Simulation summary

formula & space group & system & method & remark & result & measured \\
\hline
AlGa$_{3}$In$_{2}$Sb$_{6}$ & #156 & - & PET-MAD-S 1.6 (machine-learned potential) & without LO-TO splitting & highest zone-center phonon 316 cm⁻¹ & - \\
TiSc$_{2}$BaO$_{6}$ & #155 & - & DFT (r2SCAN) & doubtful & hole mass (harmonic mean over directions) 1.621 m_e & - \\
Nb$_{3}$HfO$_{8}$ & #25 & - & DFT (r2SCAN) & doubtful: it includes the strain energy of another functional's geometry & formation energy -2.9 eV per atom & - \\
TaScBa$_{2}$O$_{6}$ & #38 & - & DFT (PBE) & - & lattice constant a 8.393 Å; lattice constant b 5.877 Å; lattice constant c 5.888 Å; density 6.822 g/cm³; mean distance to the nearest neighbour 2.166 Å & - \\
pyrite-type NiS2 & Pa-3 & - & DFT (r2SCAN) & - & volume 15 Å³ per atom & volume 15.32 Å³/atom (295 K, diffraction) \\
γ-TiCu & P4/nmm & +1.6% uniaxial strain along [100], other dimensions held & DFT (PBE) & - & density of states within about 0.2 eV of the Fermi level 0.633 states/eV per atom; mean Fermi velocity 3.702 10⁵ m/s; energy relative to the unstrained cell 1.355 meV/atom; uniaxial stress, positive in tension 2.772 GPa & - \\
Ge3C2 & Imm2 & at 16 GPa & rev-vdW-DF2 & - & volume 13 Å³ per atom & - \\
SnSc$_{2}$CdO$_{6}$ & #187 & - & r²SCAN+D3(BJ)-ATM & - & formation energy -2.5 eV per atom & - \\
Sn$_{3}$NiCsO$_{8}$ & #8 & - & PBE+U & - & formation energy -1.8 eV per atom & - \\
GaBP$_{2}$ & #156 & -1.6% isotropic strain within the (0001) plane & PBE+D3(BJ) & - & lowest optical phonon at the zone centre (negative if imaginary) 107.7 cm⁻¹ & - \\
ScGe2SbTe5 & P3m1 & +1% biaxial strain in the (0001) plane & hybrid DFT (HSE06) & - & calculated band gap 0.6 eV & - \\
Ca2SnTeO6 & C2/m & - & DFT (PBE) & - & lattice constant a 9.976 Å; lattice constant b 5.841 Å; lattice constant c 5.752 Å; density 5.087 g/cm³; mean distance to the nearest neighbour 2.156 Å; β of the conventional cell 124.6 ° & - \\
BaSiCS & - & sheet & WC & doubtful & electron affinity 5.0 eV & - \\
NiIn2S4 & Fd-3m & -0.75% uniaxial strain along [111] & DFT (PBEsol) & - & calculated band gap 0.0 eV & - \\
MoZrC$_{2}$ & #123 & +0.75% isotropic strain within the (001) plane & DFT (r2SCAN) & - & density of states within about 0.2 eV of the Fermi level 0.417 states/eV per atom; mean Fermi velocity 6.454 10⁵ m/s; mean in-plane stress, positive in tension 4.745 GPa & - \\
HfTaSnS6 & P3m1 & at 3 GPa & DFT-LDA & - & density of states within about 0.2 eV of the Fermi level 0.251 states/eV per atom & - \\